DFT results

RbV2O5 (space group Pmmn); WC; largest spin moment on one atom: 0.540 μB
MnHgSSe (space group P3m1); MACE-MPA-0 (machine-learned potential); volume: 26.7 Å³ per atom
ordered Sn0.5Ge0.25Si0.25 (space group P-4m2), -1% (001) biaxial strain; MACE-MPA-0 (machine-learned potential); energy relative to the unstrained cell: 1.308 meV/atom; mean in-plane stress, positive in tension: -0.751 GPa
EuTe (europium monotelluride) (space group Fm-3m), under uniaxial strain of +1% in the [111] direction; PBE; mean Fermi velocity: 1.647 10⁵ m/s; largest spin moment on one atom: 6.795 μB [experimental value: unstrained EuTe (NaCl type, Fm-3m): ordered moment 6.94 μB (for Eu, extrapolated to 0 K)]
Pb3Se2Te (space group P-3m1), -0.75% (0001) biaxial strain; PW91; energy relative to the unstrained cell: 0.763 meV/atom; mean in-plane stress, positive in tension: -0.508 GPa
merenskyite (palladium ditelluride), under uniaxial strain of +1% in the [1-100] direction; PBEsol; volume: 24.0 Å³ per atom [experimental value: unstrained PdTe2 (P-3m1): volume 23.90 Å³/atom (113 K, diffraction)]
ZnSiO3 (zinc metasilicate) (space group Ibam), under uniaxial strain of +2.4% in the [001] direction; PBE; calculated smallest direct gap: 3.466 eV
Y2CdSe4 (space group Fd-3m), in the unit cell of Y2ZnSe4; HSE06@PBE; calculated band gap: 1.39 eV
HfPtS4 (space group P2/m); PBE+D3(BJ); formation energy: -0.99 eV per atom
MgSnGe2N4 (space group Cm), at 10 gigapascals; r2SCAN; volume: 12.4 Å³ per atom
HfTaO4 (space group R-3m), under uniaxial strain of -0.5% in the [0001] direction; PBE; volume: 10.7 Å³ per atom
Sc2Ru3Cu3C2 (space group P-4m2); PBE; lattice constant a: 4.047 Å; lattice constant c: 8.037 Å; density: 7.668 g/cm³; mean distance to the nearest neighbour: 2.161 Å